Simulation summary

Calculations on the Hf3Te2(0 0 1) surface (I4/mmm, tetragonal) with DFT-r2SCAN yield a work function of 4.04 eV.

With r2SCAN+rVV10, we obtain for the Na2Cd(10-11) surface (P63/mmc, hexagonal) a work function of 2.76 eV.

Calculations on the Y5Zr2N6F2(0001) surface (R-3m, rhombohedral) with r2SCAN+rVV10 yield a work function of 2.70 eV.

Calculations on the YPtAl(1 1 2) surface (Pnma, orthorhombic) with DFT-r2SCAN yield a work function of 3.81 eV.

Calculations on the (11-1) surface of Hf2NbC2 (C2/c) with DFT-r2SCAN yield a work function of 3.53 eV.

With DFT-r2SCAN, we obtain for the ScFe4P2(2 0 1) surface (P42/mnm, tetragonal) a work function of 4.21 eV.

Calculations on the perovskite SrIrO3(0 1 1) surface (Pnma, orthorhombic) with DFT-r2SCAN yield a work function of 3.87 eV. Experimentally, SrIrO3 (orthorhombic perovskite, Pnma) has a work function of 5.3 eV (film, XPS secondary electron cut-off).

Calculations on the (001) surface of Zr2AgH3 (P4/nmm) with DFT-r2SCAN yield a work function of 3.95 eV.

With DFT-r2SCAN, we obtain for the MnCu2P2(01-13) surface (P-3m1, trigonal) a work function of 4.99 eV.

Calculations on the MgB2C2(0 0 1) surface (P2221, orthorhombic) with DFT-PBEsol yield a work function of 3.33 eV.

Calculations on the Ag4Co3ReTe16(1 2 0) surface (P-1, triclinic) with r2SCAN+rVV10 yield a work function of 4.94 eV.

Calculations on the (010) surface of AcRhSi3 (C2/m) with DFT-r2SCAN yield a work function of 3.72 eV.

Calculations on the LaCdSb2(1 1 0) surface (P4/nmm, tetragonal) with r2SCAN+rVV10 yield a work function of 3.61 eV.

With DFT-r2SCAN, we obtain for the ZrTiSi(1 1 2) surface (I4/mmm, tetragonal) a work function of 4.16 eV.

With DFT-r2SCAN, we obtain for the Hf3SnN2(10-10) surface (P63/mmc, hexagonal) a work function of 3.00 eV.

With DFT-r2SCAN, we obtain for the K2Ag3In(1 0 0) surface (Pmma, orthorhombic) a work function of 3.03 eV.

Calculations on the Cs2Ag(01-13) surface (P-3m1, trigonal) with r2SCAN+rVV10 yield a work function of 1.83 eV.

Calculations on the Sc2Hf3Ge4(0 1 0) surface (Pnma, orthorhombic) with DFT-r2SCAN yield a work function of 4.81 eV.

Calculations on the (110) surface of La2FePd6 (Fm-3m) with DFT-r2SCAN yield a work function of 3.59 eV.

Calculations on the Ti3SnO(3 1 0) surface (Pm-3m, cubic) with r2SCAN+rVV10 yield a work function of 3.66 eV.

Calculations on the FeCoSi(2 1 0) surface (Pnma, orthorhombic) with DFT-r2SCAN yield a work function of 4.68 eV.

Calculations on the Sc4Mg3Si2(1 0 -2) surface (P2/m, monoclinic) with DFT-r2SCAN yield a work function of 3.13 eV.

Calculations on the (201) surface of Tm2InSi2 (P4/mbm) with DFT-r2SCAN yield a work function of 3.97 eV.

With DFT-r2SCAN, we obtain for the orthorhombic triiron boride(1 0 0) surface a work function of 4.02 eV.